{"formula": "Al4AsSb3", "sg": "No. 156", "xc": "r2SCAN meta-GGA", "remark": "without LO-TO splitting", "top zone-centre optical mode [cm-1]": 357}
{"formula": "OsIn3", "sg": "No. 136", "xc": "GGA-PBEsol", "remark": "without LO-TO splitting", "top zone-centre optical mode [cm-1]": 234}
{"formula": "LaPd2Al3", "sg": "P6/mmm", "xc": "PET-OMAD-S (machine-learned potential)", "remark": "without LO-TO splitting", "top zone-centre optical mode [cm-1]": 388}
{"formula": "ZrS2", "sg": "No. 12", "xc": "PET-OMAD-S (machine-learned potential)", "remark": "without LO-TO splitting", "top zone-centre optical mode [cm-1]": 396, "measured": "ZrS2 (1T trigonal, P-3m1): highest zone-centre phonon = 334 cm⁻¹ (300 K, micro-Raman spectroscopy)"}